First-principles data

monoclinic Sn2GeSi4C3 in #8; OFR2 (remark: doubtful: it includes the strain energy of another functional's geometry); enthalpy of formation: 0.30 eV/atom
orthorhombic CdMg2O3 in #36; SCAN+rVV10 (remark: doubtful: it includes the strain energy of another functional's geometry); enthalpy of formation: -2.38 eV/atom
monoclinic CuIn3 in #11; HSE06 (remark: doubtful: it includes the strain energy of another functional's geometry); enthalpy of formation: 0.00 eV/atom
cubic Co6BSnPb in #216; rSCAN (remark: doubtful: it includes the strain energy of another functional's geometry); enthalpy of formation: 0.20 eV/atom
trigonal Pt4PdCu7 in #164; LDA; enthalpy of formation: -0.11 eV/atom
CsSrTeF in P4/nmm; r2SCAN; enthalpy of formation: -2.27 eV/atom
orthorhombic Pd3S in #63; r²SCAN+SOC (remark: doubtful: it includes the strain energy of another functional's geometry); enthalpy of formation: -0.28 eV/atom
SnO2 in Pnma; PBEsol; enthalpy of formation: -1.64 eV/atom; vs lab value: SnO2 (P42/mnm): formation enthalpy -577.6 kJ/mol, or -1.995 eV/atom (298 K)
Be2Mg4Te3Se2S in Cm; PET-OMAD-S (machine-learned potential); enthalpy of formation: -0.82 eV/atom
TaNb5Co4Cu2 in I4/mmm; HSE06; enthalpy of formation: 0.23 eV/atom
trigonal NaCu4Se4 in #164; PET-OMat-S (machine-learned potential); enthalpy of formation: -0.30 eV/atom
orthorhombic RhAsS in #31; PBEsol; enthalpy of formation: -0.68 eV/atom
trigonal ordered Ga0.5Al0.5Te0.375Se0.125S0.5 in #156; r²SCAN+D3(BJ); enthalpy of formation: -0.71 eV/atom
Ni3Ge2 in R-3m; HSE06 (remark: doubtful: it includes the strain energy of another functional's geometry); enthalpy of formation: -0.30 eV/atom
cubic CoRh2S4 in #227; PBEsol; enthalpy of formation: -0.56 eV/atom
orthorhombic Nb2SbO7F in #65; LDA; enthalpy of formation: -2.70 eV/atom
monoclinic NaH2I in #11; rev-vdW-DF2; enthalpy of formation: -0.74 eV/atom
tetragonal Zr4Ti7MnV4 in #107; MACE-MPA-0 (machine-learned potential); enthalpy of formation: 0.05 eV/atom
rhombohedral Ga7Te10 in #155; optB88-vdW (remark: doubtful: it includes the strain energy of another functional's geometry); enthalpy of formation: -0.30 eV/atom; vs lab value: formation enthalpy -958 kJ/mol, or -0.584 eV per atom (relying on a tabulated enthalpy of Ga₂Te₃, at 298 K, by the electromotive force method)
monoclinic PdNiGe2 in #11; MACE-MPA-0 (machine-learned potential); enthalpy of formation: -0.37 eV/atom
monoclinic Hf2WAl2Ga in #12; LDA (remark: doubtful: it includes the strain energy of another functional's geometry); enthalpy of formation: -0.34 eV/atom
tetragonal Mg5Pb3S4Se2Te2 in #107; HSE06 (remark: doubtful: it includes the strain energy of another functional's geometry); enthalpy of formation: -0.88 eV/atom
Zr2Si2TeSe in P4mm; WC (remark: doubtful: it includes the strain energy of another functional's geometry); enthalpy of formation: -1.00 eV/atom
monoclinic Ni4Au2Sn7 in #12; r²SCAN+rVV10; enthalpy of formation: -0.19 eV/atom